DFT results

compound	symmetry	system	method	remark	result	experiment
ordered Ge0.5Si2.5N4	No. 6	neutral N vacancy (site 8 of 8), 28-atom cell	DFT-PBEsol	-	calculated maximum gap around the Fermi energy 1.390 eV; calculated HOMO-LUMO gap 0.000 eV	-
phenacite-type germanium nitride	-	(0001) facet, 4.7 Å film	PBE0@PBE	-	calculated smallest valence-to-conduction band gap at the same k-point 2.002 eV	-
Nb2O10TaV	No. 6	O-site N (site 3 of 10), 5% N	DFT (LDA)	-	lattice constant a 3.849 Å; b lattice parameter 3.794 Å; c lattice constant 12.60 Å; mean dopant-site bond length (CN = 3) 1.984 Å; relative change in mean atomic volume 0.479 %	-
silver indium telluride chalcopyrite	-	-	DFT-r2SCAN	-	bulk modulus B 41 GPa	bulk modulus = 29.6 GPa (chalcopyrite)
CaNa3Se4Y	No. 215	-	DFT-r2SCAN	-	lattice constant a 6.519 Å	-
AsIn3P2	No. 156	In-site Zn (next to 1 As and 3 P), 8.33% Zn	DFT-PBEsol	-	lattice constant a 4.155 Å; c lattice constant 10.27 Å; mean dopant-site bond length (CN = 4) 2.409 Å; relative change in mean atomic volume -2.243 %	-
Al2Ga4InSb7	No. 1	neutral Ga vacancy (site 4 of 4), 28-atom cell	DFT-PBE	-	mean outward relaxation of the nearest neighbours around the defect -0.321 Å; maximum change in position of a host atom 0.426 Å	-
w-boron nitride	-	(10-10) facet, 6.6 Å film	DFT-PBE	-	average nearest-neighbor distance 1.423 Å; film thickness (nucleus to nucleus) 8.100 Å; shortest interatomic contact 1.423 Å	-
cubic perovskite barium zirconate	-	-	MACE-MPA-0 (machine-learned potential)	-	mean atomic volume 15.4 A^3/atom	volume = 14.73 Å³/atom (diffraction)
In3GaAlN5	R3m	-	DFT-PBE	-	lattice constant a 3.405 Å; c lattice constant 42.13 Å	-
fluorite-type cobalt disilicide	No. 225	(111) facet, 6.1 Å film	DFT (LDA)	-	mean density of states in a window of roughly ±0.2 eV centred on EF 0.556 states/eV per atom	-
pyrochlore In2Mn2O7	-	neutral Mn vacancy, 44-atom cell	revTPSS	-	total spin moment ms of the cell 17 μB; max. atomic spin moment ms 2.885 μB	-
KO3RbSn2	No. 166	-	DFT-PBE	doubtful: the cell and its end members may not have kept one structure	formation energy referenced to the R-3m phases of Rb2Sn2O3 and K2Sn2O3 2.343 meV/atom	-
rutile HfO2	P42/mnm	(100) surface, 4.8 Å film	DFT (LDA)	-	CBM depth below vacuum 3.73 eV	HfO2 (phase not stated): electron affinity = 2.5 eV
α-silicon nitride	No. 159	-	r²SCANh	-	calculated maximum gap around the Fermi energy 6.133 eV; calculated HOMO-LUMO gap 6.133 eV	optical gap = 5.6 eV (powder, diffuse reflectance edge)
Li4N4Pb3Sr	No. 121	-	PET-OMat-S (machine-learned potential)	doubtful: the cell and its end members may not have kept one structure	formation energy referenced to the P42/mmc phases of LiSrN and LiPbN -14.28 meV/atom	-
AlGa2InO6	No. 146	-	HSE06@PBE	-	calculated energy band gap 4.35 eV	-
B4GeLi	No. 47	Li-site Zn, 1 in 4	PET-OMat-S (machine-learned potential)	-	substitution energy 1.27 eV	-
MoB (molybdenum monoboride)	No. 141	-	DFT-PBE	-	mean density of states in a window of roughly ±0.4 eV centred on EF 0.364 states/eV per atom	-
Fe3Re	No. 194	-	DFT-PBE	-	calculated energy band gap 0.00 eV	-
C40 NbSi2	P6422	(0001) surface, 8.8 Å film	DFT (LDA)	doubtful: it includes the strain energy of another functional's geometry	surface energy γ 2.60 J/m^2	-
cadmoselite (cadmium selenide)	-	(10-10) facet, 11.4 Å film	DFT-r2SCAN	-	surface energy γ 0.33 J/m^2	-
anatase-type tin dioxide	-	neutral Sn vacancy, 30-atom cell	DFT-PBE	-	total spin moment ms of the cell 3.999 μB; max. atomic spin moment ms 0.526 μB	-
La8O4S7Se	No. 1	-	MACE-MPA-0 (machine-learned potential)	-	formation enthalpy -2.73 eV atom⁻¹	-